Computed values

- monoclinic Sc2SiGeO7 (#8), under biaxial strain of -0.75% in the (001) plane: rigid-ion Morse (force field) E(ε) − E(0) 0.904 meV per atom, ⟨σ∥⟩ (tension positive) -1.599 GPa
- cubic NbRuCuAl (#216): DFT (r2SCAN) D(E) averaged from about 0.2 eV below to about 0.2 eV above EF 0.884 states/eV per atom, mean Fermi velocity ⟨vF⟩ 2.675 10⁵ m/s, polycrystalline shear modulus in the Voigt-Reuss-Hill approximation 49.11 GPa, isotropic Young's modulus in the Voigt–Reuss–Hill (VRH) scheme 136.3 GPa, C11 230.1 GPa, C12 187.2 GPa
- rhombohedral Rb3Ag3Sb2 (#166): DFT (r2SCAN) average ε∞ 6.896, directionally averaged long-wavelength refractive index 2.626
- triclinic In2SnTe2S3 (#1): DFT (PBEsol) ΘD (elastic) 130.3 K
- cubic YAgCuIn (#216): SCAN formation enthalpy -0.41 eV atom⁻¹
- orthorhombic La2MnCoSi6 (#38), under biaxial strain of -0.75% in the (001) plane: DFT (r2SCAN) lowest optical phonon frequency at Γ (imaginary shown as negative) 104.0 cm⁻¹
- tetragonal Cs2HgSe2 (#139): sX-LDA theoretical band-gap energy 2.17 eV; vs experimental value: Cs2HgSe2 (Pbam): optical gap 2.9 eV (powder, diffuse reflectance onset)
- TiMoGe2Si2 (Amm2), +2% uniaxial strain along [001], other dimensions held: CHGNet 0.3.0 (machine-learned potential) lowest optical phonon frequency at Γ (imaginary shown as negative) 30.55 cm⁻¹
- orthorhombic HfZrPd2 (#47): PET-OMAD-S (machine-learned potential) (remark: doubtful) cell volume per atom 18.0 Å³/atom
- monoclinic Ag2ZnIn2Se4S (#8): DFT (r2SCAN) bulk modulus 54 GPa
- trigonal Mg3CoMn6O16 (#156): DFT (r2SCAN) (remark: not the ground state) formation enthalpy -2.21 eV atom⁻¹
- Sn3Ge5 (P-43m): PET-MAD-S 1.6 (machine-learned potential) cell volume per atom 27.5 Å³/atom